1. K2[B(OH)3](C2O4) (No. 62): r²SCAN+rVV10 volume 11.7 Å³/atom; vs observed: volume = 12.13 Å³/atom (302 K, diffraction)
2. LuNbO4 (No. 12): r2SCAN meta-GGA volume 14.8 Å³/atom
3. Zr6SiTe2 (P-62m): r2SCAN meta-GGA volume 21.6 Å³/atom
4. Ag2CrS6Zr2 (No. 13): r2SCAN meta-GGA volume 20.2 Å³/atom
5. Co2IrW (No. 40): r2SCAN meta-GGA volume 12.7 Å³/atom
6. CaNbO6SrTi (No. 216): r²SCAN+U volume 12.3 Å³/atom
7. HO4STl (No. 11): r2SCAN meta-GGA volume 14.3 Å³/atom
8. NiPd3 (No. 139): r2SCAN meta-GGA volume 14.0 Å³/atom
9. Ag2Br7Cs2Rb (No. 139): r²SCAN+rVV10 volume 33.4 Å³/atom
10. AuCuNNi2 (No. 123): r2SCAN meta-GGA volume 11.2 Å³/atom
11. Mg3Pd2Sn (P4/mmm): r2SCAN meta-GGA volume 18.3 Å³/atom
12. monoclinic FeNbO4 (P2/c): r²SCAN+U volume 10.9 Å³/atom; vs observed: volume = 10.82 Å³/atom (diffraction)